{"formula": "Cu2LiPS4", "sg": "I-42m", "xc": "r2SCAN meta-GGA", "density [g/cm³]": 3.41, "energy above competing phases [meV/atom]": -7, "cohesive energy [eV/atom]": 3.69}
{"formula": "GaFe8", "sg": "R-3", "case": "(01-12)-oriented surface", "xc": "r2SCAN meta-GGA", "surface energy [J/m²]": 2.39}
{"formula": "MoLa2O6", "sg": "I41/acd", "observed": "MoLa2O6 (I-42m): volume 14.85 Å³/atom (diffraction)", "xc": "r2SCAN+rVV10", "volume [Å³ per atom]": 14.8}
{"formula": "La3Si2O", "sg": "P-1", "case": "(1-10) surface", "xc": "r2SCAN+rVV10", "surface energy [J/m²]": 0.83}
{"formula": "Co5Fe3", "sg": "Cmmm", "case": "(111)-oriented surface", "xc": "r2SCAN meta-GGA", "work function [eV]": 4.37}
{"formula": "Mn2Lu2O7", "sg": "Fd-3m", "xc": "HSE06 (on a learned potential's structures, which DFT didn't relax again where its forces were small, with any size correction from that potential's own relaxations, and in HSE06's lattice)", "migration barrier for interstitial Cu along the easiest path, by HSE06 [eV]": 2.013}
{"formula": "AlFeMn", "sg": "P63/mmc", "case": "(11-24)-oriented surface", "xc": "r2SCAN meta-GGA", "remark": "perhaps lowered by a distortion", "surface energy [J/m²]": 1.91}
{"formula": "Ti3TlC", "sg": "Pm-3m", "case": "(100) surface", "xc": "RPBE", "adsorption energy of H by RPBE [eV]": -0.67, "adsorption energy of OH by RPBE [eV]": -1.816, "adsorption energy of H less that of OH by RPBE [eV]": 1.14}
{"formula": "Ca32Ti7SnN32", "sg": "P1", "case": "(1-11) surface", "xc": "r2SCAN meta-GGA", "remark": "may be polar", "surface energy [J/m²]": 1.25}
{"formula": "δ′-niobium nitride", "sg": "P63/mmc", "case": "B_{i} defect", "xc": "r2SCAN meta-GGA", "binding energy of one added B atom [eV]": -5.58, "volume that one added B atom takes up [Å³]": 9.6, "change of the cell's net moment with one B atom added [μB]": 0.00}
{"formula": "CuGa2AsTe2", "sg": "I-4m2", "xc": "r2SCAN meta-GGA", "remark": "no self-trapped carrier was found", "hole self-trapping energy [eV]": 0.00}
{"formula": "Nb3VS6", "sg": "P6322", "xc": "r2SCAN+rVV10", "density [g/cm³]": 4.94, "energy above competing phases [meV/atom]": -52, "cohesive energy [eV/atom]": 5.80, "states at Fermi level [per eV per atom]": 0.03}
{"formula": "Lu3SbO7", "sg": "Cmcm", "xc": "HSE06 with spin-orbit coupling where it matters, at 300 K", "density-of-states mass of the electrons in HSE06 [mₑ]": 0.44}
{"formula": "SiNCl", "sg": "Pca21", "xc": "G0W0@r2SCAN, before the exciton", "calculated band gap by G0W0, before the exciton [eV]": 8.29}
{"formula": "Sn2Sb2Te5", "sg": "P-3m1", "xc": "r2SCAN+rVV10", "energy of formation [eV per atom]": -0.20}
{"formula": "magnesium zirconate (MgZrO3)", "sg": "R-3", "xc": "HSE06 with spin-orbit coupling where it matters, at 300 K", "density-of-states mass of the electrons in HSE06 [mₑ]": 13.03}